Calculated properties

Task: estimate the GGA-PBE result for a sheet of MoS2 (+1.2% biaxial strain in its plane) (remark: without LO-TO splitting).
Answer: highest phonon wavenumber at q = 0 (without LO–TO splitting) 453 cm⁻¹

Q: What does GGA-PBE give for AgGa4 [P-6m2] (with the lattice vectors of AgAl4)?
A: The electronic density of states near the Fermi level (within about 0.2 eV) is 0.331 states/eV per atom.

Task: estimate the GGA-PBEsol result for PbSi4CGe4 [Cm].
Answer: heat of formation 0.3 eV per atom

Task: estimate the SCAN result for iron palladium (FePd) [R-3m].
Answer: electronic density of states near the Fermi level (within about 0.2 eV) 0.801 states/eV per atom, DOS spin polarization near E_F -67.23 % and maximum atom-resolved spin moment 3.113 μ_B
When FePd (P4/mmm) is measured, the ordered moment is 3.01 μB (for Fe, extrapolated from room temperature to 0 K, by neutron diffraction).

Q: What does GGA-PBE give for ordered LiTa0.5Nb0.5O3 [R3] (under biaxial strain of +2.25% in the (0001) plane, other dimensions fixed)?
A: The avg. NN distance r_NN is 1.962 Å, the shortest center-to-vertex distance in the O coordination polyhedron is 1.903 Å and the maximum distance from O to its first-shell neighbors is 2.322 Å.

Task: estimate the LDA result for Na2NI [P-6m2].
Answer: volume 22 Å³ per atom

Task: estimate the GGA-PBEsol result for a 2D slab of molybdenum(IV) selenide (MoSe2) (in-plane strain: +1%, biaxial).
Answer: avg. NN distance r_NN 2.522 Å, vertical distance between the top and bottom atoms 3.305 Å, shortest center-to-vertex distance in the Se coordination polyhedron 2.522 Å and maximum distance from Se to its first-shell neighbors 2.522 Å

Task: estimate the PBE+D3(BJ) result for SbSeI [Pnma] (+0.5% uniaxial strain along [100]).
Answer: unit-cell parameter a 8.671 Å, b 4.108 Å, cell parameter along the c axis 10.37 Å, mass density 5.892 g/cm3, avg. NN distance r_NN 2.818 Å and shortest center-to-vertex distance in the I coordination polyhedron 3.151 Å
In experiments on SbSeI (Pnma), a = 8.708, b = 4.131, c = 10.422 Å (on the paper's own axes). In experiments on unstrained SbSeI (Pnma), the density is 5.88 g/cm³ (298 K, X-ray).